DFT results

MgLaCuGa (F-43m) by HSE06 → volume 21.7 Å³ per atom
MgAl2Te4 (I422) by PBEsol → volume 28.8 Å³ per atom
Ba2Fe2Rh2BiAs3 (C2) by PBEsol → volume 21.2 Å³ per atom
CsCl-type LiPd by PBEsol → volume 12.7 Å³ per atom [experiment: volume 13.31 Å³/atom (diffraction)]
RhAsS (P213) by r2SCAN → volume 16.3 Å³ per atom
Ca2SnF8 (C2/m) by vdW-DF → volume 15.0 Å³ per atom
TiTa2Cr (P4/mmm) by PBEsol → volume 15.7 Å³ per atom
ScSbSe3 (P21/m) by LDA → volume 25.0 Å³ per atom
VMn2 (I4/mmm) by WC → volume 11.3 Å³ per atom
CsZnAs (P-6m2) by HSE06 → volume 31.0 Å³ per atom
InSnO2 (R-3m) by PBEsol → volume 15.7 Å³ per atom
BaCuZnIn (R3m) by PBEsol → volume 25.3 Å³ per atom
PbSi3Ge4 (P3m1) by PBEsol → volume 23.4 Å³ per atom
Sc2IrCu (Immm) by PBEsol → volume 16.3 Å³ per atom
CrO (P42/mmc) by r2SCAN (remark: not the ground state) → volume 11.6 Å³ per atom
RbAsS2 (Cc) by r2SCAN → volume 32.3 Å³ per atom
Cd5STe4 (R3m), +1.6% uniaxial strain along [1-100] by PBEsol → volume 32.3 Å³ per atom
PbSnSSe (R-3m), -3% biaxial strain in the (0001) plane by PBEsol → volume 25.2 Å³ per atom
MgCd2SSe2 (Cmc21) by SOGGA11 → volume 28.7 Å³ per atom
Ga2Al2PAs3 (Fmm2), -0.75% biaxial strain in the (001) plane by r2SCAN+D4 → volume 21.8 Å³ per atom
NaGeH3 (R3m) by PBEsol → volume 15.0 Å³ per atom
Sr2ZrFeO6 (Fm-3m) by PET-OMat-S (machine-learned potential) → volume 13.1 Å³ per atom
PdNi2InSb (P3m1) by r2SCAN → volume 16.4 Å³ per atom
Sr2Hg2PAs (P-6m2) by PET-OMat-S (machine-learned potential) → volume 27.2 Å³ per atom
TaCu3 (P4/mmm) by HSE06 → volume 13.9 Å³ per atom
TiMoNiAl (F-43m) by PET-OMat-S (machine-learned potential) → volume 14.2 Å³ per atom
MgZn2Be3As3H3 (R3) by PET-OMat-S (machine-learned potential) → volume 13.2 Å³ per atom
Pb2SnSSe2 (I4mm) by r2SCAN → volume 28.2 Å³ per atom
NiCu2In4 (R-3m), +3% biaxial strain in the (0001) plane by AM05 → volume 19.6 Å³ per atom
Ca2Pd2CoNiP4 (C222) by BEEF-vdW → volume 15.8 Å³ per atom
Te2PtS6 (C2/m) by HSE06+D3(BJ) → volume 22.5 Å³ per atom
Na2LiTaS4 (P-42m), +2% uniaxial strain along [100] by LDA → volume 33.9 Å³ per atom